Computed values

Experimentally, Ni3S4 (Fd-3m) has a formation enthalpy of -301.1 kJ/mol (298.15 K, assessed value in thermochemical tables).
Q: What does rVV10 give for spinel trinickel tetrasulfide?
A: The E_form is -0.42 eV/atom.